Simulation summary

Formula & Space group & System & lab value & Functional & Remark & Volume [Å³/atom] \\
\hline
zinc-blende GeSi & - & at 4 GPa & - & PW91 & - & 21.4 \\
Al₂N₄ScY & P2/m & -1.5% biaxial strain in the (001) plane & - & optB88-vdW & - & 10.5 \\
AlBP₂ & P-3m1 & - & - & rVV10 & - & 14.3 \\
Al₃As₈Ga₅ & P3m1 & P3m1 order with 25% unlike pairs & - & PET-MAD-S 1.6 (machine-learned potential) & - & 22.9 \\
B2 MnPt & - & - & MnPt (P4/mmm): volume 13.79 Å³/atom (diffraction) & r²SCAN+rVV10 & not the ground state & 14.9 \\
CoNiSi₄ & P4/mmm & at 1.5 GPa & - & GFN1-xTB (tight binding) & - & 14.0 \\
GeSb2S4 & R-3m & -1% biaxial strain in the (0001) plane & - & rVV10 & - & 23.1 \\
NiSi₄Ti & R-3m & - & - & DFT (PBE) & - & 14.9 \\